Calculated properties

ZrPt5As (P4/mmm) / r2SCAN / volume 16.6 Å³/atom
AcIr2Ga4 (Pnma) / r2SCAN / volume 19.1 Å³/atom
ordered Ga0.5Al0.5P (P-4m2) / r2SCAN+rVV10 / volume 20.2 Å³/atom
Ca12V7TcO32 (P1) / r2SCAN / volume 12.8 Å³/atom
HfMn (Fd-3m) / r2SCAN / volume 17.5 Å³/atom
Zr5C4 (I4/m) / PBEsol / volume 14.2 Å³/atom
Pt4Ag5 (I4/mmm) / r2SCAN / volume 16.3 Å³/atom
half-Heusler HfIrSb (F-43m) / r2SCAN / volume 20.8 Å³/atom
Li6UPd12 (R-3) / r2SCAN / volume 14.9 Å³/atom
ZrCuSiAs-type LaZnAsO (P4/nmm) / r2SCAN+rVV10 / volume 18.8 Å³/atom
CuAlSnS4 (P4122) / r2SCAN+rVV10 / volume 18.8 Å³/atom
Ag2BeGeSe4 (I-4) / r2SCAN+rVV10 / volume 22.6 Å³/atom
Nb6Zn7 (R-3m) / r2SCAN / volume 15.4 Å³/atom
TiIn (P4/mmm) / r2SCAN / volume 19.4 Å³/atom
V2TeO6 (P42/mnm) / HSE06 / volume 10.6 Å³/atom
NaAu6Ga4 (P-6m2) / r2SCAN / volume 18.4 Å³/atom
TiMoB2 (Amm2) / r2SCAN+rVV10 / volume 10.2 Å³/atom
CaZrV2O8 (I-4m2) / PBE0 / volume 12.5 Å³/atom
Ti4CN3 (Pm-3m) / r2SCAN / volume 9.6 Å³/atom
Sr4Ti4O11 (Amm2) / r2SCAN / volume 12.6 Å³/atom
CaMn3(P2O7)2 (P21/c) / r2SCAN / volume 11.8 Å³/atom
CoAsS (P213) / r2SCAN+rVV10 / volume 14.2 Å³/atom [experimental value: CoAsS (Pca21): volume 14.49 Å³/atom (diffraction)]
Cs2PtSb2 (Cmcm) / r2SCAN+rVV10 / volume 38.4 Å³/atom
CuMg2Nb2O8 (C2/c) / r2SCAN / volume 11.0 Å³/atom
AgCuZnSnTe4 (I-4) / r2SCAN / volume 30.4 Å³/atom
TlWCl6 (Cm) / r2SCAN / volume 29.9 Å³/atom
inverse trirutile Cr2WO6 / r2SCAN+U+rVV10 / volume 10.3 Å³/atom [experimental value: volume 10.28 Å³/atom (diffraction)]
Ca2Bi (I4/mmm) / r2SCAN+rVV10 / volume 32.6 Å³/atom [experimental value: volume 30.71 Å³/atom (diffraction)]
Sr15PbCo8Nb8O48 (F-43m) / r2SCAN+U / volume 11.8 Å³/atom
V8GaC4 (C2/m) / r2SCAN / volume 11.1 Å³/atom
NaZn12 (I4/mmm) / r2SCAN / volume 15.3 Å³/atom
Mg2CdTeSe2 (Cmc21) / HSE06 / volume 29.3 Å³/atom